DFT (PBEsol) run on CuAu-ordered AlGaN₂ (P4̄m2), -2% [001] uniaxial strain finished: lowest optical phonon at the zone centre (negative if imaginary) = 256.4 cm⁻¹, mean electronic relative permittivity = 5.199; vs expt.: Al0.5Ga0.5N (alloy, P63mc): electronic permittivity = 4.4 (film, in the basal plane, infrared ellipsometry)
PET-OMat-S (machine-learned potential) run on Nb₆CN₅ (P2/m) finished: lowest optical phonon at the zone centre (negative if imaginary) = -208.8 cm⁻¹
MACE-MPA-0 (machine-learned potential) run on SnPb₅CaGeO₂ (Amm2) finished: lowest optical phonon at the zone centre (negative if imaginary) = -138.2 cm⁻¹
DFT (PBEsol) run on anatase-type zirconium(IV) oxide finished: lowest optical phonon at the zone centre (negative if imaginary) = 123.1 cm⁻¹, mean electronic relative permittivity = 4.476, long-wavelength refractive index (mean over directions) = 2.116, birefringence (extraordinary less ordinary index) = -0.048; vs expt.: ZrO2 (cubic, Fm-3m): refractive index = 2.15 (gemstone cubic zirconia); ZrO2 (phase not stated): electronic permittivity = 4.8 (refractive index squared), size of the birefringence = 0.07
EAM (force field) run on NiCo₂Fe₂ (R3m) finished: lowest optical phonon at the zone centre (negative if imaginary) = 67.13 cm⁻¹
SevenNet-0 (machine-learned potential) run on SnCdAu₃ (P3m1) finished: lowest optical phonon at the zone centre (negative if imaginary) = 23.32 cm⁻¹
DFT (PBEsol) run on CoAl3 (Pm-3m) finished: lowest optical phonon at the zone centre (negative if imaginary) = 149.5 cm⁻¹
r2SCAN meta-GGA run on Al₅P₄As (I4̄) finished: lowest optical phonon at the zone centre (negative if imaginary) = 148.5 cm⁻¹, mean electronic relative permittivity = 7.503, long-wavelength refractive index (mean over directions) = 2.739
RPBE run on rutile nickelous fluoride (P4₂/mnm) (remark: not the ground state) finished: lowest optical phonon at the zone centre (negative if imaginary) = 31.39 cm⁻¹
DFT (PBE) run on AlB2N3 (Imm2), +1.5% shear strain between [010] and [001] finished: lowest optical phonon at the zone centre (negative if imaginary) = 352.9 cm⁻¹, mean electronic relative permittivity = 4.781, long-wavelength refractive index (mean over directions) = 2.187
PET-MAD-S 1.6 (machine-learned potential) run on niobium(IV) selenide, free-standing 2D crystal, under an in-plane biaxial strain of +1.2% finished: lowest optical phonon at the zone centre (negative if imaginary) = 106.9 cm⁻¹
GFN1-xTB (tight binding) run on 3C-carborundum, +2% [001] uniaxial strain finished: lowest optical phonon at the zone centre (negative if imaginary) = 676.5 cm⁻¹